Computed values

compound  space group  system  method  result  measured
B2 RuSc  -  (001) plane strained biaxially by +1.5%  DFT-PBE  atomic volume 16.9 Å3/atom  unstrained RuSc (Pm-3m): volume 16.43 Å³/atom (diffraction)
CoPdCu intermetallic  P3̄m1  (0001) plane strained biaxially by +1.5%  DFT-PBEsol  atomic volume 12.6 Å3/atom  -
BN  Fmm2  +2.4% biaxial strain in the (010) plane, other dimensions held  LDA (VWN)  theoretical minimum direct energy gap 4.191 eV  BN (hexagonal (h-BN), P63/mmc): smallest direct gap 6.45 eV (film, doped, 300 K, photocurrent excitation spectroscopy)
sodium iron fluoride Na₂FeF₅  C2/c  -  PBE+U  largest atomic spin magnetic moment 4.420 μ_B  -
Ga₃Fe₃N₄Cl₄  Imm2  -  DFT-PBEsol  net magnetization 0.82 μB per atom  -
tolbachite (CuCl₂)  -  -  LDA (VWN)  net magnetization 0.00 μB per atom  -
beryllium zinc sulfide BeZnS₂  R3m  -  GW (G₀W₀@PBE)  theoretical minimum direct energy gap 4.652 eV  -
alpha-SnO  P4/nmm  -  rVV10  atomic volume 18.7 Å3/atom  volume 18.13 Å³/atom (296 K, diffraction)
WTe2  -  sheet, +4% uniaxial strain in its plane, at right angles to a shortest lattice vector  MS2  density of states N(E) averaged over approximately E_F ± 0.2 eV 0.227 states/eV per atom  -
In3Ga4As3Sb4  R3m  +3% uniaxial strain along [0001]  DFT-PBE  atomic volume 30.4 Å3/atom  -
pyrite-type MgTe₂  -  -  PET-OMat-S+D3(BJ) (machine-learned potential)  lowest optical phonon frequency at Γ (imaginary shown as negative) 58.59 cm-1  -
CaCu5-type LaNi5  P6/mmm  at 4 GPa  DFT-r2SCAN  density of states N(E) averaged over approximately E_F ± 0.2 eV 0.670 states/eV per atom; spin polarization around the Fermi energy -54.78 %; largest atomic spin magnetic moment 0.414 μ_B  -